Calculated properties

Formula  Symmetry  Method  Result  lab value
CdTe  -  HSE06+D3  calculated minimum direct band gap 1.69 eV; density 5.96 g/cm^3  band gap 1.44 eV, density 5.85 g/cm³ (300 K)
SrCu2GeSe4  Ama2  HSE  calculated minimum direct band gap 1.85 eV; calculated band gap including spin-orbit coupling 1.69 eV  -